Simulation summary

At the DFT-PBEsol level, rocksalt sodium fluoride (under biaxial strain of +0.5% in the (001) plane) shows a V/N of 12.6 Å³/atom. Experimentally, unstrained NaF (Fm-3m) has a volume of 12.44 Å³/atom (303 K, diffraction). At the RPBE level, trigonal Nb4Si2CN in P-3m1, trigonal shows a V/N of 14.2 Å³/atom. According to DFT (LDA), Rb in Im-3m (-1.6% biaxial strain in the (001) plane) (remark: doubtful: the k-mesh, or the interpolation on it, may be too coarse) has a V/N of 78.9 Å³/atom. As measured, unstrained Rb (Im-3m) has a volume of 88.70 Å³/atom (90 K, diffraction). At the AM05 level, copper shows a V/N of 11.3 Å³/atom. In the lab, it shows a volume of 11.58 Å³/atom (diffraction). At the PET-OMat-S (machine-learned potential) level, tetragonal Ca2PbN2 (calcium lead nitride) in I4/mmm, tetragonal shows a V/N of 18.0 Å³/atom. According to DFT-PBEsol, Cs2PtI6 in Fm-3m has a V/N of 39.9 Å³/atom. As measured, it has a volume of 40.73 Å³/atom (diffraction). At the PET-OMAD-S (machine-learned potential) level, cubic PtBiSe (platinum bismuth selenide) in P2_13, cubic shows a V/N of 22.3 Å³/atom. According to DFT-PBE, W in Im-3m has a V/N of 16.1 Å³/atom. Measurements on W (Im-3m) find a volume of 15.85 Å³/atom (diffraction).